Calculated properties

PET-OMat-S (machine-learned potential) predicts that AgAl (space group #166) has a heat of formation of -0.05 eV/atom.
PET-OMat-S (machine-learned potential) gives Ta4VC5 (space group #166) (under biaxial strain of +1% in the (0001) plane) a V/N of 10.9 Å³ per atom.
MACE-MPA-0 (machine-learned potential) predicts that ordered Ge0.125Si0.875C (space group #156) has a V/N of 10.8 Å³ per atom.
mBJ gives ScTaO4 (scandium tantalate) (space group #115) (under 3 GPa pressure) a theoretical band gap of 4.08 eV.
rev-vdW-DF2 gives CrNiCl3Br3 (space group #146) a total magnetic moment per atom of 0.25 μ_B/atom.
PET-OMat-S (machine-learned potential) predicts that NbRuCo2 (space group #25) has a Hill shear modulus of 108.2 GPa, a VRH Young's modulus of 278.8 GPa, a Poisson's ratio (Hill) of 0.289, a polycrystalline longitudinal elastic wave velocity vl of 6.066 km s⁻¹, a polycrystalline transverse sound velocity of 3.305 km s⁻¹ and a θD^el of 465.9 K.
PET-MAD-S 1.6 (machine-learned potential) predicts that Ga2AlPAs2 (space group #119) (under biaxial strain of +1% in the (001) plane) has an elastic strain energy of 1.502 meV/atom and a direction-averaged in-plane stress σip (positive for tension) of 1.086 GPa.
mBJ gives GaN (space group P63/mmc) (at 1.5 GPa) a reciprocal of the direction-averaged inverse hole effective mass of 2.005 m₀. Measurements on GaN (hexagonal, P63mc) at ambient pressure find a hole mass of 0.6 m_e (298 K).
PBEsol predicts that MnP-type nickel monosilicide (space group #62) has a DOS within ~0.2 eV of EF of 0.265 states/eV per atom and a Tm of 1258 K. In experiments on it, the melting point is 992 °C (congruent).
PBE gives Sc2BN3 (space group #71) (remark: doubtful: the gap is so narrow that the bands may be inverted) a CBM effective mass of 0.37 m₀.
PBE gives NaMnF4 (space group P21/c) (+2% biaxial strain in the (001) plane) a theoretical band gap of 1.21 eV.
PBE+U gives CoS2O5 (space group #15) a cell parameter a of 7.658 angstrom, a lattice parameter b of 10.37 angstrom, a unit-cell parameter c of 6.091 angstrom and a β (conventional cell) of 117.7 deg.
r2SCAN gives BaSnO2S (space group #123) a V/N of 17.9 Å³ per atom.
revPBE gives 6H-silicon carbide (relaxed from P63mc) a Hill shear modulus of 189.0 GPa, a VRH Young's modulus of 436.5 GPa, an elastic stiffness c11 of 485.2 GPa, an elastic stiffness c12 of 101.2 GPa and an elastic stiffness c13 of 47.95 GPa. In the lab, SiC (P63mc) shows a shear modulus of 183 GPa (α (mainly 6H), ceramic, pressureless sintered with B, residual graphite, density 3.163 g/cm3, ultrasonic wave speeds), a Young's modulus of 410 GPa (α (mainly 6H), ceramic, 99.3% dense, sintered with 3700 ppm B, minor graphite), a C11 of 502 GPa (6H, single crystal), a C12 of 111 GPa (6-layer polytype, single crystal, 300 K) and a C13 of 52 GPa (6H).
PBE+D3(BJ) gives Bi2Si3O9 (space group P63/m) a cell parameter a of 6.835 angstrom, a unit-cell parameter c of 9.594 angstrom, a density of 5.529 g/cc and a mean nearest-neighbour (NN) spacing of 1.708 angstrom.
LDA gives Li4TiO4 (lithium orthotitanate) (space group #63) (shear strain of +4.5% between the [001] and [010] directions) (remark: doubtful) a CBM effective mass of 3.69 m₀.